Calculated properties

Experimentally, RuSb2 (Pnnm) has a smallest direct gap of 0.79 eV (orthorhombic marcasite-type, single crystal, along c, infrared reflectivity).
Q: What does HSE06 give for marcasite-type RuSb2 (Pnnm, orthorhombic)?
A: The calculated least direct gap is 0.93 eV.

Experiment gives ScRh3 (Pm-3m) a = 3.903 Å (polycrystal).
Task: estimate the rVV10 result for L12 ScRh3.
Answer: lattice constant a 3.956 Å

As measured, CeO2 (Fm-3m) has a = 5.41 Å (fluorite, X-ray diffraction).
Task: estimate the HSEsol result for ceria (CeO2) (Fm-3m).
Answer: lattice constant a 5.357 Å

As measured, LaRh (Cmcm) has a formation enthalpy of -0.584 eV/atom (298 K, high temperature calorimetry).
Q: What does BEEF-vdW, with its ensemble's spread give for orthorhombic intermetallic LaRh (Cmcm, orthorhombic)?
A: The formation energy is -0.76 eV/atom.

Task: estimate the r2SCAN result for orthorhombic iron oxide (Fe4O5) (Cmcm, orthorhombic).
Answer: net magnetic moment 0.49 μB/atom

When MgO (Fm-3m) is measured, the band gap is 7.7 eV (approximate).
Task: estimate the DD-r2SCANH result for rock-salt MgO (at the r2SCAN geometry).
Answer: calculated band gap 8.63 eV

Task: estimate the r2SCAN result for PdCrO2 delafossite.
Answer: isotropic shear modulus 72.2 GPa, isotropic Young's modulus 192 GPa, isotropic Poisson's ratio 0.331, elastic constant C11 257 GPa, elastic constant C12 106 GPa and elastic constant C13 138 GPa

When Li2S (Fm-3m) is measured, the volume is 15.62 Å³/atom (diffraction).
Task: estimate the rev-vdW-DF2 result for antifluorite Li2S (Fm-3m).
Answer: volume 15.3 Å³/atom

Task: estimate the vdW-DF3-opt2 result for monoclinic ZrO2 (P2_1/c, monoclinic).
Answer: elastic constant C33 222 GPa, elastic constant C44 86.4 GPa and elastic constant C66 129 GPa

Q: What does r2SCANh give for K3SbS4 (Cmc21)?
A: The highest phonon at Γ with LO-TO splitting is 397 cm⁻¹.

When NaNO2 (Imm2) is measured, the volume is 13.83 Å³/atom (diffraction).
Q: What does LDA give for NaNO2 (Imm2)?
A: The volume is 12.1 Å³/atom.

Q: What does HSE06 give for tetragonal lanthanum silver antimonide (LaAgSb2) (P4/nmm, tetragonal)?
A: The volume is 26.6 Å³/atom.

When KI (Fm-3m) is measured, the band gap is 6.2 eV (B1 (NaCl-type)).
Task: estimate the HSE06+D3 result for NaCl-type KI.
Answer: calculated least direct gap 5.15 eV

Task: estimate the r2SCAN+rVV10 result for monoclinic KAsSe2 (Cc, monoclinic).
Answer: cohesive energy 3.06 eV per atom

As measured, RbBi2 (Fd-3m) has a = 9.609 Å (C15).
Task: estimate the BLYP result for C15 RbBi2.
Answer: lattice constant a 9.964 Å

Task: estimate the MS2 result for rock-salt YbSe (Fm-3m).
Answer: isotropic shear modulus 43.7 GPa, isotropic Young's modulus 105 GPa, isotropic Poisson's ratio 0.199, elastic constant C11 160 GPa, elastic constant C12 7.1 GPa and elastic constant C13 7.1 GPa

Q: What does r2SCAN give for zabuyelite (Li2CO3) (C2/c)?
A: The electronic permittivity is 2.34.

Q: What does r2SCAN+U, harmonic give for RbFeMo2O8 (P-3m1) (remark: without LO-TO splitting)?
A: The highest zone-center phonon frequency is 984 cm-1.

Experimentally, Co2TiSn (Fm-3m) has a volume of 13.96 Å³/atom (diffraction).
Task: estimate the vdW-DF3-opt2 result for Heusler Co2TiSn.
Answer: volume 13.8 Å³/atom

Q: What does PBE+D3 give for monoclinic Na2In2SiS6 (Cc, monoclinic)?
A: The lattice constant a is 12.099 Å, the lattice constant b is 7.651 Å, the lattice constant c is 12.177 Å and the cell angle β is 108.96 degrees.

Task: estimate the MACE-MPA-0 (a learned potential that was trained on PBE), at its own relaxed structure and not DFT's result for cubic ruthenium vanadium silicide (Ru2VSi) (Fm-3m, cubic).
Answer: volume 12.9 Å³/atom

As measured, BiB3O6 (C2) has a static permittivity of 13.8 (α, single crystal, 298 K, component eps33, constant stress).
Task: estimate the r2SCAN+D4 result for BIBO (BiB3O6).
Answer: static dielectric constant 9.0

Task: estimate the r2SCAN with its own U and V result for Sm2Mn3Sb4S12 (C2/m) (on the r2SCAN structure) (remark: 4f moments left out).
Answer: spin moment of Mn 4.45 μB

In the lab, BiI3 (R-3) shows a formation enthalpy of -150.7 kJ/mol (298 K).
Q: What does PBEsol give for rhombohedral BiI3 (R-3, rhombohedral)?
A: The formation energy is -0.45 eV/atom.